{"compound": "B3 Fe1 O7 Sr1", "space_group": "No. 67", "method": "PBE+U", "largest on-site spin moment [μB]": 4.290}
{"compound": "LaCrO3", "space_group": "Pnma", "system": "spins alternating (110) planes", "method": "r2SCAN+rVV10", "largest on-site spin moment [μB]": 2.344, "lab value": "LaCrO3 (perovskite, Pnma): ordered moment = 2.8 μB (for Cr)"}
{"compound": "HgNi2P2O8", "space_group": "Fddd", "method": "r²SCAN", "largest on-site spin moment [μB]": 1.700}
{"compound": "MnSe (manganese(II) selenide)", "space_group": "No. 119", "method": "SCAN", "largest on-site spin moment [μB]": 4.326}
{"compound": "Ag6 Eu3 Pb5", "space_group": "No. 59", "method": "PBE+U", "largest on-site spin moment [μB]": 6.760}
{"compound": "La2 O6 Ti1 V1", "space_group": "No. 225", "method": "GGA-PBEsol", "remark": "doubtful: two programs disagree under PBEsol", "largest on-site spin moment [μB]": 1.036}
{"compound": "CuAlCr2S6", "space_group": "R3", "method": "GGA-PBEsol", "largest on-site spin moment [μB]": 2.215}
{"compound": "Ir1 Na3 Ni2 O6", "space_group": "No. 12", "method": "PBE+U", "largest on-site spin moment [μB]": 1.740}
{"compound": "Ni2SiO4", "space_group": "Fd-3m", "method": "GGA-PBEsol", "largest on-site spin moment [μB]": 1.552, "lab value": "Ni2SiO4 (Pnma): ordered moment = 2.03 μB (for Ni, 2 K, neutron powder diffraction)"}
{"compound": "Hf1 Se4 V1", "space_group": "No. 123", "method": "DFT-LDA", "largest on-site spin moment [μB]": 1.880}
{"compound": "Ba1 Bi1 Fe1 O6 Sr1", "space_group": "No. 216", "system": "at a pressure of 4 GPa", "method": "HSE", "remark": "not the ground state", "largest on-site spin moment [μB]": 3.099}
{"compound": "Mn1 O3 V1", "space_group": "No. 148", "system": "at the lattice parameters of MnNiO3", "method": "HSE", "largest on-site spin moment [μB]": 3.844}